DFT results

β-tellurium trioxide, under biaxial strain of +0.8% in the (10-10) plane | DFT-PBEsol (remark: without LO-TO splitting) | highest zone-center phonon: 778 cm⁻¹
KAuH2 in Immm | DFT-PBEsol | formation energy: -0.13 eV per atom
vacancy-ordered double perovskite cesium hexabromostannate in Fm-3m | DFT-PBEsol | lowest optical phonon at the zone centre (negative if imaginary): 30.67 cm⁻¹
trigonal Al6NP5 in P3m1 | DFT-PBEsol | electron effective mass: 0.24 electron masses
RbNaSe in P4/nmm | DFT-PBEsol | calculated band gap: 1.94 eV
hexagonal GaPtBa in P63/mmc | DFT-PBEsol | lowest optical phonon at the zone centre (negative if imaginary): 45.68 cm⁻¹ | resistivity from phonons at 300 K (in the basal plane): 27.84 μΩ cm | resistivity from phonons at 300 K (along c): 45.84 μΩ cm | electron-phonon coupling constant λ: 0.536 | electrons' mean free path at 300 K: 4.979 nm
CrB-type strontium monosilicide in Cmcm | optB88-vdW | calculated band gap: 0.00 eV
monoclinic NbRb2CsSe3Te in Cm, under uniaxial strain of +3% in the [010] direction | DFT-r2SCAN | lowest optical phonon at the zone centre (negative if imaginary): 26.97 cm⁻¹
tetragonal Zn2OS in I-42d | DFT-PBEsol | formation energy: -1.09 eV per atom
triclinic NaS (sodium disulfide) in P-1 | PET-OMat-S+D3(BJ) (machine-learned potential) | volume: 23.1 Å³ per atom; vs lab value: NaS (R-3m): volume = 26.23 Å³/atom (diffraction)
orthorhombic Ga2SeTe2 in Imm2, under biaxial strain of +2% in the (001) plane | DFT-r2SCAN | longest distance from Te to its first shell of neighbours: 2.688 Å | strain normal to the (001) plane: -1.746 %
rhombohedral BeK2RbCsAs2 in R3m | DFT-r2SCAN (remark: without LO-TO splitting) | highest zone-center phonon: 790 cm⁻¹
cubic In3AlSb4 in P-43m | DFT-r2SCAN (remark: doubtful: two programs disagree under PBEsol) | mean lattice thermal conductivity at 300 K: 13.19 W/(m K) | mean lattice thermal conductivity at 300 K with a single isotope of each element: 13.27 W/(m K)
tetragonal Ni2B (dinickel boride) in I4/mcm, under uniaxial strain of -1.2% in the [001] direction | WC | density of states within about 0.2 eV of the Fermi level: 0.621 states/eV per atom
Cd2SiS4 in I-42m | DFT-HSE06 | calculated smallest direct gap: 3.651 eV
hexagonal Cd3BAsO3 in P63/mmc | DFT-r2SCAN | volume: 15.1 Å³ per atom